compound, space group, case, theory, cell volume per atom [Å³ per atom], experimental value
CaFe2SiO6, C2, -, r2SCAN+U, 11.5, -
scandium chromium silicide (ScCrSi), Pnma, -, PBE, 15.5, -
MnNi4Ge, F-43m, -, r2SCAN+rVV10, 11.9, -
Na2Mn(SO4)F2, P21/m, -, r2SCAN, 13.5, -
gadolinium lutetium germanide (GdLuGe), Pnma, -, r2SCAN, 25.0, -
SiBrF3, R3m, -, rev-vdW-DF2, 23.0, -
UIr2AlSi, P4/nmm, -, r2SCAN, 17.2, -
nickel manganese selenide (NiMnSe2), Pna21, -, r2SCAN, 22.3, -
Fe3CrO6, Cm, -, r2SCAN+U, 10.9, -
strontium calcium magnesium silicide (SrCaMg2Si2), P4/nmm, -, r2SCAN, 24.5, -
cesium thallium iodide (CsTl4I5), R-3m, -, PBE, 47.9, -
tantalum cobalt silicide (Ta3Co2Si), Fd-3m, -, r2SCAN, 14.2, -
Cs2InGaBr6, Fm-3m, -, rev-vdW-DF2, 34.9, -
zirconium rhodium boride (ZrRh3B2), P6/mmm, -, PBE, 12.7, -
La-Pd-Sn compound La2Pd2Sn, P4/mbm, -, PBE, 25.1, -
Pb2Bi2O4S, Cmmm, -, rev-vdW-DF2, 21.8, -
rubidium magnesium nickel chloride (Rb2MgNiCl6), P-3m1, -, r2SCAN+rVV10, 24.1, -
LiBrF6, Fm-3m, -, r2SCAN, 14.8, -
NaAl(CO3)2, R32, -, HSE06, 10.3, -
InNbI8, Cmcm, -, r2SCAN+rVV10, 41.3, -
zinc thorium tantalum oxide (ZnThTa2O8), P2, -, r2SCAN, 12.7, -
iridium silicide (Ir3Si2), P-3m1, -, r2SCAN, 14.1, -
lithium calcium nitride (Li2CaN2), I4/mmm, -, r2SCAN, 9.6, -
yttrium rhodium iridium silicide (YRhIrSi2), P4/nmm, -, r2SCAN, 16.5, -
CsCu2I3, Cmcm, -, PBE, 37.5, volume = 34.94 Å³/atom (diffraction)
LuThPt2, Pmmn, -, LDA, 21.7, -
C3H3S2I, Cmcm, -, r2SCAN+D4, 20.1, -
cesium copper iodide (CsCu3I4), P2, -, r2SCAN+rVV10, 34.8, -
sodium indium selenide (NaInSe2), R-3m, -, r2SCAN+rVV10, 23.6, volume = 23.79 Å³/atom (diffraction)
lithium molybdenum oxide (LiMo2O4), C2/m, -, r2SCAN+rVV10, 10.3, -
zinc vanadium oxide (ZnV2O6), C2, -, r2SCAN, 22.0, -
ZrIn2, I41/amd, no spin, PBE, 22.6, -